| Crystal | Symmetry | Method | Volume [Å³ per atom] | experiment |
|---|---|---|---|---|
| KFe4(PO4)3 | P2_1/c | r2SCAN+U | 12.8 | - |
| Cr(PO4)F | C2/c | r2SCAN+U | 11.7 | - |
| CsK2Mg2F7 | I4/mmm | r2SCAN | 14.9 | - |
| CrFe2Ir | I-4m2 | r2SCAN | 13.0 | - |
| Sc4Rh3Ag | P4/mmm | r2SCAN | 17.4 | - |
| C5H6N3Br | P-1 | r2SCAN+rVV10 | 10.7 | volume = 11.47 Å³/atom (293 K, diffraction) |
| CsNaCeO3 | P21/m | r2SCAN | 20.4 | - |
| Rb3K3CaBr8 | R-3m | r2SCAN+rVV10 | 39.0 | - |
| Hf2AuAl2 | C2/m | r2SCAN | 18.6 | - |
| Y2Pt3ZnSn4 | P-4m2 | r2SCAN | 21.6 | - |
| C12H20MnN6O8S2 | C2/m | r2SCAN+rVV10 | 10.4 | - |
| Ca2RhSnGe | C2/m | r2SCAN | 23.5 | - |
| BiZnO2F | P4mm | r2SCAN | 14.5 | - |
| YGaAl2 | Cmcm | r2SCAN | 20.5 | - |
| La2Mn2Ni15 | R-3m | r2SCAN | 13.1 | - |
| Tl2RuCl6 | I4/mmm | r2SCAN+rVV10 | 25.1 | - |